DFT results

Within HSE06 hybrid DFT, NbMgLa₂O₆ (P2₁/c, no. 14) is found to have a computed least direct gap of 1.68 eV and a computed band gap with spin-orbit coupling of 1.68 eV.

Cu2CdSnSe3S (Cm) was studied in HSE06 hybrid DFT, where its computed least direct gap equals 0.76 eV and its computed band gap with spin-orbit coupling equals 0.70 eV.

Within r2SCAN meta-GGA, ZrBaN₂ (P4/nmm, no. 129) is found to have a computed least direct gap of 1.47 eV. When it is measured, the smallest direct gap is 1.99 eV (298 K, diffuse reflectance).

Within HSE06 hybrid DFT, PtBa₄O₆ (R-3c, no. 167) is found to have a computed least direct gap of 3.56 eV, a computed band gap with spin-orbit coupling of 3.40 eV, a density of 7.29 g/cm³ and an energy above competing phases of -27 meV/atom.

CuCd3AlTe5 (C2221) was studied in r2SCAN+rVV10, where its computed least direct gap equals 1.25 eV.

Within HSE06 hybrid DFT, Zn₅K₂As₄ (Cmcm, no. 63) is found to have a computed least direct gap of 1.50 eV.

β-BeLi₂SiO₄ was studied in HSE06 hybrid DFT, where its computed least direct gap equals 8.37 eV.

Within HSE06 hybrid DFT, B1 MgSe is found to have a computed least direct gap of 3.59 eV. Measurements on MgSe (zinc blende, F-43m) find a band gap of 4.05 eV (300 K).

Within HSE06 hybrid DFT, GdICl2 (C2/m) is found to have a computed least direct gap of 4.60 eV.

RbGeIO₆ (P312, no. 149) was studied in HSE06 hybrid DFT, where its computed least direct gap equals 4.86 eV, its computed band gap with spin-orbit coupling equals 4.75 eV, its density equals 4.47 g/cm³ and its energy above competing phases equals 16 meV/atom.

BeCd₃Se₄ (P-43m, no. 215) was studied in HSE06 hybrid DFT, where its computed least direct gap equals 2.07 eV, its computed band gap with spin-orbit coupling equals 1.94 eV, its density equals 5.40 g/cm³ and its energy above competing phases equals 46 meV/atom.

Al₂Fe (Cm, no. 8) (non-spin-polarized) was studied in r2SCAN meta-GGA, where its computed least direct gap equals 0.33 eV.

Within HSE06 hybrid DFT, CdSb₄Se₇ (P-3m1, no. 164) is found to have a computed least direct gap of 0.48 eV and a computed band gap with spin-orbit coupling of 0.37 eV.

Within HSE06 hybrid DFT, In₂MgSe₂S₂ (R-3m, no. 166) is found to have a computed least direct gap of 2.13 eV.

Al₂SrAs₂ (P6₃/mmc, no. 194) was studied in HSE06 hybrid DFT, where its computed least direct gap equals 1.35 eV and its computed band gap with spin-orbit coupling equals 0.66 eV.

AuLaO₂ (P6₃/mmc, no. 194) was studied in HSE06 hybrid DFT, where its computed least direct gap equals 3.85 eV and its computed band gap with spin-orbit coupling equals 3.47 eV.

Within HSE06 hybrid DFT, Li₈Te₂O₉ (P-1, no. 2) is found to have a computed least direct gap of 4.79 eV and a computed band gap with spin-orbit coupling of 4.60 eV.

Within r2SCAN+rVV10, BiSiTe₃ (R-3, no. 148) is found to have a computed least direct gap of 1.02 eV. When it is measured, the band gap is 0.25 eV (infrared absorption edge).

Within r2SCAN+rVV10, BiInBa (P3m1, no. 156) is found to have a computed least direct gap of 0.62 eV.

In₂HgCu₂S₅ (Cm, no. 8) was studied in HSE06 hybrid DFT, where its computed least direct gap equals 0.78 eV and its computed band gap with spin-orbit coupling equals 0.77 eV.

Within HSE06 hybrid DFT, pyrochlore Hf₂La₂O₇ is found to have a computed least direct gap of 5.98 eV and a computed band gap with spin-orbit coupling of 5.90 eV. When Hf2La2O7 (Fd-3m) is measured, the band gap is 5.6 eV (film, photoconductivity).

Within HSE06 hybrid DFT, Ag2S2O7 (P-1) is found to have a computed least direct gap of 4.67 eV and a computed band gap with spin-orbit coupling of 4.40 eV.

La3YO6 (R-3) was studied in HSE06 hybrid DFT, where its computed least direct gap equals 5.38 eV.

Within HSE06 hybrid DFT, Al₈GeO₁₄ (Pmc2₁, no. 26) is found to have a computed least direct gap of 3.87 eV.

Within HSE06 hybrid DFT, ZnIn2SnP4 (I-42m) is found to have a computed least direct gap of 1.46 eV.

hexagonal antiperovskite Ba₃SbN was studied in HSE06 hybrid DFT, where its computed least direct gap equals 1.48 eV and its computed band gap with spin-orbit coupling equals 1.35 eV.

Within HSE06 hybrid DFT, SnCa₃Se₄ (Pmmm, no. 47) is found to have a computed least direct gap of 1.87 eV and a computed band gap with spin-orbit coupling of 1.53 eV.

Sillén-type BiBaO₂Br was studied in r2SCAN meta-GGA, where its computed least direct gap equals 3.67 eV.

Within HSE06 hybrid DFT, ZnBa₂As₂ (Ibam, no. 72) is found to have a computed least direct gap of 1.36 eV, a computed band gap with spin-orbit coupling of 1.14 eV, a density of 5.29 g/cm³ and an energy above competing phases of -67 meV/atom.

FeLaTeO₆ (P-31c, no. 163) was studied in HSE06 hybrid DFT, where its computed least direct gap equals 3.86 eV, its density equals 5.71 g/cm³ and its energy above competing phases equals -35 meV/atom.

Within r2SCAN meta-GGA, MgTa2O6 (P42/mnm) is found to have a computed least direct gap of 3.44 eV. When it is measured, the band gap is 4.28 eV (absorption edge in optical transmission).

Zn3BeS4 (I-42m) was studied in HSE06 hybrid DFT, where its computed least direct gap equals 3.92 eV, its density equals 3.77 g/cm³ and its energy above competing phases equals 16 meV/atom.